We ran PET-MAD-S 1.6 (machine-learned potential) on ordered Mg0.5Hg0.5S (P-4m2) (remark: doubtful) and found that its lattice thermal conductivity (κxx + κyy + κzz)/3 at 300 K is 2.569 W/m·K, its in-plane (⊥ c) lattice thermal conductivity at 300 K is 3.221 W/m·K, its lattice thermal conductivity parallel to c (300 K) is 1.266 W/m·K and its direction-averaged lattice contribution to the thermal conductivity at 300 K with every element isotopically pure is 2.617 W/m·K.
When ordered Zn0.5Cd0.5Te (P-4m2) is calculated with PET-OMAD-S+D3(BJ) (machine-learned potential) (remark: doubtful), the lattice thermal conductivity (κxx + κyy + κzz)/3 at 300 K is 6.088 W/m·K, the in-plane (⊥ c) lattice thermal conductivity at 300 K is 6.285 W/m·K, the lattice thermal conductivity parallel to c (300 K) is 5.695 W/m·K and the direction-averaged lattice contribution to the thermal conductivity at 300 K with every element isotopically pure is 6.222 W/m·K. In experiments on Zn0.5Cd0.5Te (alloy, F-43m), the thermal conductivity is 2.473 W/(m K) (295 K, photopyroelectric diffusivity and effusivity).
We ran PET-OMAD-S (machine-learned potential) on CaMg2Sb2 (calcium magnesium antimonide) (P-3m1) (P = 1 GPa) and found that its lattice thermal conductivity (κxx + κyy + κzz)/3 at 300 K is 5.230 W/m·K, its in-plane (⊥ c) lattice thermal conductivity at 300 K is 5.144 W/m·K, its lattice thermal conductivity parallel to c (300 K) is 5.401 W/m·K and its direction-averaged lattice contribution to the thermal conductivity at 300 K with every element isotopically pure is 5.289 W/m·K. Experimentally, CaMg2Sb2 (P-3m1) at ambient pressure has a thermal conductivity of 4.55 W/(m K) (polycrystal, 295 K, laser flash).
We ran PET-OMAD-S+D3(BJ) (machine-learned potential) on rock-salt ZnO (Fm-3m) and found that its lattice thermal conductivity (κxx + κyy + κzz)/3 at 300 K is 9.709 W/m·K and its direction-averaged lattice contribution to the thermal conductivity at 300 K with every element isotopically pure is 9.857 W/m·K. Experimentally, ZnO (P63mc) has a thermal conductivity of 60 W/(m K) (300 K).
When rocksalt CaSe (Fm-3m) (P = 6 GPa) is calculated with PBEsol, the lattice thermal conductivity (κxx + κyy + κzz)/3 at 300 K is 26.66 W/m·K and the direction-averaged lattice contribution to the thermal conductivity at 300 K with every element isotopically pure is 29.35 W/m·K.
When BGaP2 (P-4m2) is calculated with PET-MAD-S 1.6 (machine-learned potential), the lattice thermal conductivity (κxx + κyy + κzz)/3 at 300 K is 95.01 W/m·K, the in-plane (⊥ c) lattice thermal conductivity at 300 K is 108.4 W/m·K, the lattice thermal conductivity parallel to c (300 K) is 68.18 W/m·K and the direction-averaged lattice contribution to the thermal conductivity at 300 K with every element isotopically pure is 103.5 W/m·K.
We ran PET-OMat-S (machine-learned potential) on rock-salt MgS (Fm-3m) and found that its lattice thermal conductivity (κxx + κyy + κzz)/3 at 300 K is 14.85 W/m·K and its direction-averaged lattice contribution to the thermal conductivity at 300 K with every element isotopically pure is 15.50 W/m·K.
We ran PET-OMat-S (machine-learned potential) on CdF2 (P42/mnm) and found that its lattice thermal conductivity (κxx + κyy + κzz)/3 at 300 K is 4.527 W/m·K, its in-plane (⊥ c) lattice thermal conductivity at 300 K is 3.974 W/m·K, its lattice thermal conductivity parallel to c (300 K) is 5.632 W/m·K and its direction-averaged lattice contribution to the thermal conductivity at 300 K with every element isotopically pure is 4.549 W/m·K. Experimentally, CdF2 (Fm-3m) has a thermal conductivity of 4.4 W/(m K) (300 K, steady-state longitudinal heat flow) and a thermal conductivity of 4.3 W/(m K) (300 K).
When ordered ZnTe0.25S0.75 (P-43m) is calculated with PET-MAD-S 1.6 (machine-learned potential), the lattice thermal conductivity (κxx + κyy + κzz)/3 at 300 K is 14.80 W/m·K and the direction-averaged lattice contribution to the thermal conductivity at 300 K with every element isotopically pure is 15.81 W/m·K.
When Al4Sb3P (P-43m) is calculated with PBEsol, the lattice thermal conductivity (κxx + κyy + κzz)/3 at 300 K is 27.00 W/m·K and the direction-averaged lattice contribution to the thermal conductivity at 300 K with every element isotopically pure is 27.74 W/m·K.
When ordered AlP0.5Sb0.5 (P3m1) (P = 0.5 GPa) is calculated with PBEsol (remark: doubtful), the lattice thermal conductivity (κxx + κyy + κzz)/3 at 300 K is 24.24 W/m·K, the in-plane (⊥ c) lattice thermal conductivity at 300 K is 28.28 W/m·K, the lattice thermal conductivity parallel to c (300 K) is 16.16 W/m·K and the direction-averaged lattice contribution to the thermal conductivity at 300 K with every element isotopically pure is 24.52 W/m·K.
When ZnAl2O4 spinel (Fd-3m) (at 3 GPa) is calculated with PET-OMat-S (machine-learned potential), the lattice thermal conductivity (κxx + κyy + κzz)/3 at 300 K is 25.49 W/m·K and the direction-averaged lattice contribution to the thermal conductivity at 300 K with every element isotopically pure is 26.24 W/m·K. When ZnAl2O4 (Fd-3m) at ambient pressure is measured, the thermal conductivity is 27.3 W/(m K) (ceramic, 97.0% dense, xenon flash).
We ran PET-OMat-S (machine-learned potential) on CCdN2 (R-3m) and found that its lattice thermal conductivity (κxx + κyy + κzz)/3 at 300 K is 4.067 W/m·K, its in-plane (⊥ c) lattice thermal conductivity at 300 K is 3.430 W/m·K, its lattice thermal conductivity parallel to c (300 K) is 5.342 W/m·K and its direction-averaged lattice contribution to the thermal conductivity at 300 K with every element isotopically pure is 4.087 W/m·K.
We ran PET-OMat-S (machine-learned potential) on perovskite KMgF3 (Pm-3m) (at 9 GPa) and found that its lattice thermal conductivity (κxx + κyy + κzz)/3 at 300 K is 9.725 W/m·K and its direction-averaged lattice contribution to the thermal conductivity at 300 K with every element isotopically pure is 9.857 W/m·K. Measurements on KMgF3 (Pm-3m) at ambient pressure find a thermal conductivity of 10 W/(m K) (295 K).
We ran PET-MAD-S 1.6 (machine-learned potential) on β-cristobalite-type GeO2 (I-42d) and found that its lattice thermal conductivity (κxx + κyy + κzz)/3 at 300 K is 14.65 W/m·K, its in-plane (⊥ c) lattice thermal conductivity at 300 K is 16.34 W/m·K, its lattice thermal conductivity parallel to c (300 K) is 11.28 W/m·K and its direction-averaged lattice contribution to the thermal conductivity at 300 K with every element isotopically pure is 14.92 W/m·K. Measurements on GeO2 (P42/mnm) find a thermal conductivity of 52.9 W/(m K) (film, 1100 nm, along c, 300 K, time-domain thermoreflectance).
We ran PET-OMat-S (machine-learned potential) on Sc2InN3 (I4/mmm) (+0.75% biaxial strain in the (001) plane) and found that its lattice thermal conductivity (κxx + κyy + κzz)/3 at 300 K is 12.18 W/m·K, its in-plane (⊥ c) lattice thermal conductivity at 300 K is 13.39 W/m·K and its direction-averaged lattice contribution to the thermal conductivity at 300 K with every element isotopically pure is 12.19 W/m·K.